Calculated properties

* Te5Se7 [P1], -2% biaxial strain in the (001) plane: GGA-PBEsol V/N 27 Å³/atom
* SbVO4 [I41md]: PBE+U cell length a 6.624 angstrom, c lattice constant 6.311 angstrom
* FeAu2Ni [P4/mmm]: GGA-PBE (remark: not the ground state) magnetization M 0.9 μB/atom
* ordered Hf0.5Zr0.5S2 [Pmmn]: SevenNet-0+D3(BJ) (machine-learned potential) V/N 20 Å³/atom
* LaLuY2O6 [P3m1]: HSE06@PBE calculated direct band gap 6.221 eV
* ordered Ga0.5Al0.5P [P3m1], +2.4% biaxial strain in the (11-20) plane, other dimensions held: GFN1-xTB (tight binding) total energy per atom referenced to zero strain 12.54 meV atom⁻¹, direction-averaged in-plane stress σip (positive for tension) 3.619 GPa
* wurtzite GaN [P63mc]: PET-OMAD-S+D3(BJ) (machine-learned potential) (remark: without LO-TO splitting) maximum zone-center phonon frequency (no LO-TO splitting) 690 1/cm [expt.: highest zone-centre phonon = 692 cm⁻¹ (300 K, inelastic x-ray scattering)]
* BiSbSe2Te [C2/m]: PET-OMAD-S+D3(BJ) (machine-learned potential) V/N 27 Å³/atom
* InAlPSb [R3m], +1% biaxial strain in the (0001) plane: DFT-LDA total energy per atom referenced to zero strain 2.149 meV atom⁻¹, direction-averaged in-plane stress σip (positive for tension) 1.287 GPa
* V2Cr3CP3 [P63/mcm]: GGA-PBE ΔEf -0.4 eV/atom
* Ba2ScTaO6 [P4/mmm]: PET-OMat-S (machine-learned potential) (remark: without LO-TO splitting) maximum zone-center phonon frequency (no LO-TO splitting) 719 1/cm
* Ta2O5 [Pmmn], +2.4% biaxial strain in the (001) plane, other dimensions held: WC calculated direct band gap 2.663 eV [expt.: unstrained Ta2O5 (Amm2): band gap = 4.0 eV (powder, diffuse reflectance)]
* anatase HfO2 [I41/amd]: vdW-DF (remark: without LO-TO splitting) maximum zone-center phonon frequency (no LO-TO splitting) 638 1/cm [expt.: HfO2 (P21/c): highest zone-centre phonon = 773 cm⁻¹ (Raman scattering)]
* La2PdCoSi4 [Amm2]: PET-OMat-S (machine-learned potential) ΔEf -0.7 eV/atom
* PtCuSn2 [Pnnm], -3% biaxial strain in the (001) plane: PET-OMAD-S (machine-learned potential) V/N 19 Å³/atom
* AgCuO [Cmme], +3.6% uniaxial strain along [001]: GW (G₀W₀@LDA) (remark: doubtful: the step to a band edge, which was taken from another method's bands, may not hold here) calculated E_gap 0.9 eV
* ScInO3 [C2/m]: GGA-PBEsol mh* (harmonic average over directions) 2.646 m0
* TiMoTe4 [P-6m2]: rVV10 V/N 28 Å³/atom
* ordered Ga0.25Al0.75N [P-43m], +1% biaxial strain in the (001) plane: WC V/N 11 Å³/atom
* Cd2Ta2O7 [Fd-3m], +3% uniaxial strain along [110], other dimensions held: HSE06@PBE calculated E_gap 3.5 eV [expt.: unstrained Cd2Ta2O7 (Fd-3m): band gap = 3.35 eV]
* ordered Sc0.5Al0.5N [R-3m], +2% biaxial strain in the (0001) plane, other dimensions held: GGA-PBE calculated direct band gap 1.650 eV
* WZ GaAs: r²SCAN V/N 23 Å³/atom [expt.: GaAs (F-43m): volume = 22.59 Å³/atom (diffraction)]
* Pb3SSe2 [P-3m1]: GGA-PBE density 7.766 g/cc, average distance from each atom to its closest neighbor 3.057 angstrom, cell length a 4.340 angstrom, c lattice constant 10.64 angstrom, mean distance d_avg of the 6 nearest atoms from the Pb site 3.070 angstrom
* RhNiCuAl [P4mm]: GGA-PBE near-Fermi-level density of states (DOS, window half-width ≈ 0.2 eV) 0.721 states/eV per atom